Formula & Space group & experiment & Method & Remark & Formation energy [eV atom⁻¹] \\
\hline
Pd2HfGa & Fm-3m & - & PET-MAD (a learned potential that was trained on r2SCAN), at its own relaxed structure and not DFT's & - & -0.75 \\
cubic Rb$_{2}$S & - & formation enthalpy -362 kJ/mol (298 K, thermochemical tables) & r2SCAN0 & - & -1.24 \\
cuprostibite (Cu$_{2}$Sb) & - & formation enthalpy -2.74 kcal/mol (298 K) & r2SCAN meta-GGA & - & 0.03 \\
wurtzite CuH & - & formation enthalpy 5.1 kcal/mol (298 K) & DFT (PBEsol) & - & 0.08 \\
α-MoO$_{3}$ & - & formation enthalpy -180 kcal/mol & PBE+D3 & D3 may have made this false & -1.92 \\
Mn$_{3}$Al$_{2}$Si$_{3}$O$_{12}$ & Ia$\bar{3}$d, #230 & formation enthalpy -5693.6 kJ/mol (spessartine, 298 K) & HSE06 hybrid DFT & - & -2.71 \\
filled skutterudite LaRu$_{4}$Sb$_{12}$ & - & - & r2SCAN+rVV10, corrected for spin-orbit coupling & - & -0.42 \\
NaInO$_{2}$ & R$\bar{3}$m, #166 & - & MS2 & - & -1.68 \\
1T-ZrS2 & P-3m1 & formation enthalpy -577.39 kJ/mol (α, 298 K) & r2SCAN-L & - & -1.75 \\
CaC2-type LuC$_{2}$ & - & formation enthalpy -117 kJ/mol, or -0.404 eV/atom (298 K) & DFT (PBE) & - & -0.14 \\
alpha-ThSi2-type LaSi$_{2}$ & - & formation enthalpy -44.4 kcal/mol (298 K) & vdW-DF2 & - & -0.44 \\
rocksalt CeN & - & formation enthalpy -1.7 eV/atom (298 K) & BLYP & - & -1.48 \\
alpha-P4S3 & Pnma & formation enthalpy -154.4 kJ/mol, or -0.2286 eV/atom (orthorhombic, 298 K) & BEEF-vdW, with its ensemble's spread & - & -0.17 \\
K$_{3}$NaSn$_{3}$Se$_{8}$ & P4/nbm, #125 & - & optB88-vdW & - & -0.81 \\
Cr$_{3}$B$_{4}$ & Immm, #71 & formation enthalpy -281.2 kJ/mol (orthorhombic, 298 K) & r2SCANh & - & -0.28 \\
orthorhombic LiInS$_{2}$ & - & - & SCAN & - & -1.13 \\